Simulation summary

Task: estimate the r²SCAN+U result for zinc blende manganese(II) oxide.
Answer: electron band mass 0.36 m0

Task: estimate the DFT-r2SCAN result for RbCr3O8 [C2/m].
Answer: maximum magnetic moment on an individual atom 2.22 Bohr magnetons, J_s 0.00 T and magnetic energy difference ΔE = E_other − E_FM (lowest-energy other order) -13 meV per magnetic atom

Q: What does vdW-DF-cx give for RaSnSe₂ [Cm]?
A: The net spin moment is 0.00 μ_B/atom.

Q: What does r²SCAN+rVV10 give for Rb₂CdI₄ [P2₁/m]?
A: The atomic volume is 44.6 Å3/atom.

Task: estimate the DFT-HSE06 result for Ca₃Ga₂N₄ [C2/c].
Answer: E_f -0.76 eV/atom

Task: estimate the optB86b-vdW result for IrTeBr [Pmmn].
Answer: net spin moment 0.00 μ_B/atom

Task: estimate the r²SCAN+rVV10 result for MgBi [P3̄m1].
Answer: modulus of rigidity (G) 5 GPa and Young's modulus of elasticity 14 GPa

Task: estimate the DFT-PBE result for Li2MnS3 [C2/m].
Answer: atomic volume 15.9 Å3/atom

Task: estimate the DFT-PBE result for Ni₂CoCl₆ [P3̄1m].
Answer: calculated minimum direct band gap 0.63 eV

Task: estimate the r²SCAN+rVV10 result for Na₂BaCdP₂ [Pmc2₁].
Answer: volumetric mass density 3.94 g/cm3 and E_coh per atom 2.88 eV/atom

Q: What does DFT-r2SCAN give for EuRhAsH [P4/nmm]?
A: The atomic volume is 16.5 Å3/atom.

Task: estimate the DFT-HSE06 result for Na₃MgHP₂O₈ [P1̄].
Answer: net spin moment 0.00 μ_B/atom

Q: What does r²SCAN+U give for beta-vanadium pentoxide?
A: The minimum optical phonon frequency at q = 0 is 89 1/cm and the frequency of the highest optical mode at q = 0 neglecting LO–TO splitting is 1102 1/cm.
As measured, V2O5 (P21/m) has a highest zone-centre phonon of 1017 cm⁻¹ (powder, Raman spectroscopy).

Q: What does r²SCAN+U give for MnSiF6 [P-31c]?
A: The volumetric mass density is 3.60 g/cm3 and the formation energy with respect to competing phases is 8 meV per atom.

Q: What does r²SCAN+U give for KFeSi₂O₆ [P1]?
A: The volumetric mass density is 2.76 g/cm3.
Experimentally, KFeSi2O6 (Fe-leucite (tetragonal), I41/a) has a density of 2.695 g/cm³ (298 K).

Q: What does r²SCAN+U give for Li₂VO₂(PO₄) [Pna2₁]?
A: The E_f is -2.51 eV/atom.

Task: estimate the DFT-r2SCAN result for TaAl₂ [P6₃/mmc].
Answer: net spin moment 0.00 μ_B/atom

Q: What does DFT-HSE06 give for RbLu₃O₄F₂ [P3̄m1]?
A: The calculated minimum direct band gap is 4.77 eV.

Q: What does DFT-r2SCAN give for TiPtBe₂ [Fm3̄m] (remark: the magnetic order is undecided)?
A: The maximum magnetic moment on an individual atom is 0.14 Bohr magnetons, the J_s is 0.04 T, the Fermi-level spin polarization magnitude is 84 % and the magnetic energy difference ΔE = E_other − E_FM (lowest-energy other order) is 2.4 meV per magnetic atom.

Q: What does DFT-HSE06 give for Sr₂PtTiO₅ [Pmm2]?
A: The atomic volume is 13.2 Å3/atom.

Task: estimate the DFT-r2SCAN result for eta-Hf3N2 [R-3m].
Answer: E_f -1.61 eV/atom

Task: estimate the DFT-r2SCAN result for KNaZrF₆ [P4/nmm].
Answer: E_f -3.65 eV/atom

Q: What does DFT-r2SCAN give for MgFeSiO4 [Imma]?
A: The E_f is -2.52 eV/atom.

Q: What does r²SCAN+rVV10 give for Tl₂Hg₂PdCl₈ [C2/m]?
A: The modulus of rigidity (G) is 9.7 GPa and the Young's modulus of elasticity is 25 GPa.